[r2SCAN] Y2Li3P3 (#166): formation energy per atom = -1.34 eV atom⁻¹
[r2SCAN] Bi2EuO4Cl (#123): bulk modulus = 74 GPa
[r2SCAN] TlBa2CuO5 (P4/mmm): density ρ = 7.49 g/cm3, energy relative to the most stable decomposition products = 58 meV per atom, cohesive energy = 4.40 eV atom⁻¹, density of states at the Fermi level = 0.38 per eV per atom
[r2SCAN] RhNi3Cs4O8 (#38): density ρ = 4.36 g/cm3, cohesive energy = 4.06 eV atom⁻¹
[r2SCAN+rVV10] K3BiBr6 (P21/c): density ρ = 3.80 g/cm3, energy relative to the most stable decomposition products = 17 meV per atom, cohesive energy = 2.96 eV atom⁻¹
[r2SCAN] B2 ruthenium monoaluminide, (110) slab: surface energy = 2.44 J m-2
[r2SCAN+U] Sr2FeWO6 (C2/m): site magnetic moment (max.) = 3.45 μ_B, magnetisation μ0M = 0.00 T, energy gain of the FM state over the most stable alternative spin configuration = -11 meV per magnetic atom; vs lab value: Sr2FeWO6 (P21/c): ordered moment = 3.86 μB (for Fe, 10 K, neutron powder diffraction)
[a Pourbaix diagram (r2SCAN, with tabulated energies of ions and oxides)] CuLaS2 (#14), pH: 7: energy above the Pourbaix hull at pH = 7 and E = 1.23 V = 4.34 eV atom⁻¹, fraction of non-O, non-H atoms dissolved or released as gas at pH 7 and 1.23 V = 75 %, volume of oxygen-bearing solid decomposition products relative to the original volume at 1.23 V and pH 7 = 0.3
[r2SCAN] Sr2CeO4 (Pbam): G-modulus = 50 GPa, Young modulus = 129 GPa
[PBE] NaNiRuB2 (F222): V/N = 13.4 Å3/atom
[r2SCAN+U] Cs3Ni2As3O10 (#1): net magnetic moment μ = 0.00 μB/atom
[r2SCAN] CoNa2O3 (#63): site magnetic moment (max.) = 2.75 μ_B, magnetisation μ0M = 0.00 T, energy gain of the FM state over the most stable alternative spin configuration = -386.9 meV per magnetic atom